NiPt<sub>2</sub>Fe<sub>6</sub>Mn (P4mm), cobalt dopant on an iron site (Co<sub>Fe</sub>) (next to 8 Fe and 4 Ni), 3.33% Co doping | r2SCAN | average DOS within approximately ±0.4 eV of the Fermi level 0.723 states/eV per atom | electron spin polarization in an energy window around E<sub>F</sub> -14.98 % | net spin magnetisation per cell 100.7 μ_B | maximum spin magnetic moment on a single atom 3.194 μ_B
Mg<sub>2</sub>CaPAs (P3m1), neutral arsenic interstitial (As<sub>i</sub>), 30-atom supercell, referenced to the pure elements | PET-OMat-S+D3(BJ) (machine-learned potential) | formation enthalpy 2.87 eV
1T-hafnium diselenide (P-3m1), 2D slab, 4-layer | LDA+SOC | calculated smallest valence-to-conduction band gap at the same k-point 1.022 eV [experiment: bulk HfSe2 (1T, P-3m1): smallest direct gap 2.02 eV (reflectivity)]
gallium (Ga) (Cmcm), (110) surface plane, thickness t = 15.7 Å | PBEsol | calculated band gap E<sub>g</sub> 0.00 eV [experiment: bulk Ga (phase not stated): band gap 0 eV (a metal, no gap)]
Sn<sub>2</sub>Ir (Fm-3m), vanadium dopant on a tin site, 1/16 substitution | r2SCAN | average DOS within approximately ±0.4 eV of the Fermi level 0.398 states/eV per atom
Ni<sub>4</sub>PdTi (F-43m), neutral palladium on the titanium site (Pd<sub>Ti</sub>), 24-atom supercell, referenced to the pure elements | OFR2 (remark: doubtful: it includes the strain energy of another functional's geometry) | formation enthalpy 2.43 eV
PtNi<sub>3</sub>Si<sub>4</sub>Ge<sub>4</sub> (I4/mmm) | PBEsol | average DOS within approximately ±0.4 eV of the Fermi level 0.331 states/eV per atom | Hill-averaged shear modulus G<sub>H</sub> 37.89 GPa | polycrystalline Young's modulus (Hill) 104.3 GPa | highest zone-center phonon frequency of the computed cell 411.0 cm^-1 | alloy formation enthalpy from the P4/mmm parent compounds NiSiGe and PtSiGe 8.451 meV atom⁻¹ | polycrystalline Poisson's ratio ν (Hill average) 0.376
WMo2S5Te (P3m1), Se substituting for Te, 1 in 7 | r2SCAN (remark: doubtful: it includes the strain energy of another functional's geometry) | energy of substitution -1.14 eV
LuFrSe<sub>2</sub>, (11-20)-oriented film, roughly 8 angstroms thick, using the ordered phase's crystallographic axes, outermost francium atoms replaced by rubidium | HSEsol | E<sub>vac</sub> − E<sub>CBM</sub> 2.15 eV
ordered MoS<sub>0.5</sub>Se<sub>1.5</sub>, tellurium dopant on a selenium site (Te<sub>Se</sub>) (site 2 of 3) in a sheet, 1/18 substitution | HSE06 | calculated max. energy gap near E<sub>F</sub> 2.057 eV | calculated occupied-unoccupied gap 2.057 eV
Mo<sub>2</sub>Zr Laves phase, neutral zirconium on the molybdenum site (Zr<sub>Mo</sub>), 24-atom supercell | MS-PBEl | R(589 nm) 65.17 % | real refractive index (589 nm) 4.037 | extinction coefficient at 589 nm 4.582 | real refractive index (193 nm) 1.094 | extinction coefficient at 193 nm 2.853
SnAg<sub>2</sub>Ba<sub>5</sub> (Fmmm) | r2SCAN+SOC | average DOS within approximately ±0.4 eV of the Fermi level 0.884 states/eV per atom